r²SCAN predicts that SrRuAgP [P4/nmm] has a lattice constant a of 3.998 Å, a lattice constant c of 10.91 Å, a density of 6.238 g/cm³, a mean distance to the nearest neighbour of 2.673 Å and a shortest distance between two atoms of 2.318 Å. HSE predicts that neutral Pd on the Ge site in Pd2Ge [I4/mmm] (cell size N_atoms = 24) has a density of states within about 0.4 eV of the Fermi level of 0.272 states/eV per atom. GGA-PBEsol predicts that HfZrCuSi4 [Cmcm] has a volume of 15.4 Å³/atom. TASK predicts that the Sr3Al2O6(101) surface [I4/mmm] (11.0 Å thick film) (remark: doubtful) has a computed smallest direct gap of 4.549 eV. Experimentally, bulk Sr3Al2O6 (Pa-3) has a band gap of 6.3 eV. SevenNet-l3i5 (machine-learned potential) predicts that the InSeO3F(001) surface [P-1] (13.1 Å thick film) has a surface energy of 0.23 J/m2. GGA-PBEsol gives the (010) surface of LaPdCuSn2 [P21/m] (6.7 Å film) a work function of 4.02 eV. r²SCAN predicts that the Y5RuCu4(110) surface [P4/mmm] (4.8 Å thick film) has a computed band gap of 0.00 eV. r²SCAN predicts that double perovskite Ba2NiOsO6 has a lattice constant a of 8.035 Å. In experiments on it, a = 8.043 Å (295 K, synchrotron X-ray powder diffraction).